Simulation summary

Crystal & Space group & System & Functional & Remark & Result & expt. \\
\hline
chalcopyrite CuAlS2 & I-42d & Sn substituting for Cu, 1 in 10 & HSE & - & calculated widest gap near the Fermi level 1.610 eV; calculated gap between filled and empty levels 0.304 eV; net spin moment of the cell 1 μB; largest spin moment on one atom 0.245 μB & undoped CuAlS2 (I-42d): band gap 3.49 eV (300 K, optical) \\
Sn2ZnO3 & Pmn21 & - & LDA & - & calculated widest gap near the Fermi level 0.968 eV; calculated gap between filled and empty levels 0.968 eV & - \\
ScIn$_{2}$AlN$_{4}$ & Amm2 & - & GGA-PBEsol & - & calculated widest gap near the Fermi level 1.287 eV; calculated gap between filled and empty levels 1.287 eV & - \\
Cu2ZnSiSTe3 & Cm & - & HISS+SOC & - & calculated widest gap near the Fermi level 1.436 eV; calculated gap between filled and empty levels 1.436 eV & - \\
titanite-type CaGe2O5 & C2/c & P substituting for O (site 1 of 3), 1 in 20 & DD-PBE0 & - & calculated widest gap near the Fermi level 3.253 eV; calculated gap between filled and empty levels 3.253 eV; net spin moment of the cell 1 μB; largest spin moment on one atom 0.469 μB & - \\
Ta2O5 & Cmmm & S substituting for O (site 3 of 3), 1 in 30 & GGA-PBEsol & - & calculated widest gap near the Fermi level 1.664 eV; calculated gap between filled and empty levels 1.664 eV & undoped Ta2O5 (phase not stated): band gap 3.9 eV \\
cubic perovskite SrSiO$_{3}$ & - & Nb-on-Si substitution, 25% Nb & r2SCAN+SOC & - & calculated widest gap near the Fermi level 2.881 eV; calculated gap between filled and empty levels 0.000 eV & - \\
ordered Mg$_{0.75}$Cd$_{0.25}$Te & P$\bar{4}$m2 & Bi-on-Te substitution (next to 2 Cd and 2 Mg), 1 in 16 & HSEsol & doubtful & calculated widest gap near the Fermi level 1.448 eV; net spin moment of the cell 1 μB; largest spin moment on one atom 0.327 μB & Mg0.75Cd0.25Te (alloy, F-43m): band gap 2.8 eV (film) \\
SrAl4O7 & C2/c & Lu substituting for Sr, 1 in 4 & HSE & - & calculated widest gap near the Fermi level 5.247 eV; calculated gap between filled and empty levels 0.000 eV & SrAl4O7 (C2/c): optical gap 5.11 eV (powder, doped with 15% Dy3+, combustion synthesis, UV absorption) \\
RbCuC2 & P42/mmc & K substituting for Rb, 1 in 8 & HSE & - & calculated widest gap near the Fermi level 3.134 eV; calculated gap between filled and empty levels 3.134 eV & - \\
CuC$_{2}$N$_{3}$ & Cmcm & As-on-Cu substitution, 1 in 6 & SCAN+rVV10 & - & calculated widest gap near the Fermi level 1.001 eV; calculated gap between filled and empty levels 0.123 eV & - \\
Pb$_{5}$SSe$_{2}$Te$_{2}$ & Immm & - & HSE & - & calculated widest gap near the Fermi level 0.736 eV; calculated gap between filled and empty levels 0.736 eV & - \\